Within DD-r2SCANH with spin-orbit coupling, Tl2CdCl4 in C2/c is found to have a calculated VBM–CBM gap of 5.0 eV.

Within r2SCAN meta-GGA, Al5Mn4Sn in P4/nmm is found to have a crystal density of 4.97 g/cm³, a signed distance to the hull of all other phases (positive above) of 61 meV atom⁻¹, a cohesive energy of the solid of 3.63 eV atom⁻¹ and an electronic density of states at the Fermi level N(EF) of 0.41 per eV per atom.

A neutral O vacancy in B2MgO6Sn in R-3 (μ_O at the O-rich limit) was studied in r2SCAN meta-GGA, where its energy of formation equals 5.7 eV.

Within HSE06 hybrid DFT, CsI3 in R-3m is found to have a calculated minimum direct band gap of 2.71 eV. In the lab, CsI3 (Pnma) shows a band gap of 1.79 eV (single crystal).

Within PBEsol, BN: monolayer hexagonal BN with 2 O added, and 1 B and 2 N removed, structure 8e085f is found to have an E − E_initial of -2.78 eV.

Within DFT (PBE), the (001) surface of zinc-blende HgSe in F-43m is found to have a surface energy σ of 0.1 J/m².

Within r2SCAN meta-GGA, As4Cu3Mn4 in P-42m is found to have a total magnetic moment per atom of 0.0 μ_B/atom.

Within r2SCAN meta-GGA, Y2O2(SO4) in C2/c is found to have a crystal density of 4.79 g/cm³, a signed distance to the hull of all other phases (positive above) of -56 meV atom⁻¹ and a cohesive energy of the solid of 6.09 eV atom⁻¹.

thorium nitride chloride (ThNCl) in P4/nmm was studied in r2SCAN+D4, where its ΔEf equals -2.5 eV atom⁻¹.

lone Sn in HfO2, 2 nm on 1.6 nm of SiO2 with a dipole of +0.3 V was studied in HSE06 trap levels in a multiphonon trap-assisted tunnelling and Tsu-Esaki device model, where its log₁₀ JG (A cm⁻²) equals -4.67.

Within r2SCAN meta-GGA, Ni2Tb5Te2 in Cmcm is found to have a ΔEf of -0.8 eV atom⁻¹.

Within r2SCAN meta-GGA, TaCo2Ni in P4/mmm is found to have a total magnetic moment per atom of 0.2 μ_B/atom.

Within r2SCAN meta-GGA, the (10-11) face of LaN2Th in P6_3/mmc is found to have a surface energy σ of 1.2 J/m².

Within DFT (PBE), L10 HgPd is found to have a ΔEf of -0.2 eV atom⁻¹. Experiment gives it a formation enthalpy of -11.3 kcal/mol, or -0.245 eV/atom.

Within DD-r2SCANH with spin-orbit coupling, B2GaInO6 in R-3 is found to have an Eg^dir − Eg (DD-r2SCANH) of 0.22 eV.

Within r2SCAN (Freysoldt), an isolated Sn impurity in polar HfO2 at Δμ(O) = −2 eV (remark: Fermi level 2 eV below the conduction edge) is found to have a ΔE_form of 0.489 eV.

Within r2SCAN meta-GGA, BaGaNi in Pnma is found to have a crystal density of 5.71 g/cm³, a signed distance to the hull of all other phases (positive above) of -10 meV atom⁻¹, a cohesive energy of the solid of 3.56 eV atom⁻¹ and an electronic density of states at the Fermi level N(EF) of 0.49 per eV per atom.

Within RPBE energies in a Boltzmann average over cells with 0 to 3 CO, Pt3Au/Ru(0001) at +1.5% strain, 120 °C is found to have a CO surface coverage of 0.083 ML.

Within r2SCAN meta-GGA, the (001) surface of NbPtAu in I4mm is found to have a surface energy σ of 0.9 J/m².

Within HSE06 level and multiphonon plus radiative capture, with detailed balance, the Hg dopant in Al16Ga14In6N36 is found to have a DLTS peak temperature Tm of 526 K.

Within r2SCAN+rVV10, TlCaCl3 in Pnma is found to have a calculated VBM–CBM gap of 4.8 eV.

The (0 1 0) face of Ni2PbY2 in Cmmm (spin-unpolarized) was studied in r2SCAN+rVV10, where its surface energy σ equals 1.3 J/m².

Within r2SCAN meta-GGA, Cs2F4Mg in Pnma is found to have a ΔEf of -3.3 eV atom⁻¹.

The (001) surface of Pt11Zn5 in P2/m was studied in r2SCAN meta-GGA, where its surface energy σ equals 1.4 J/m².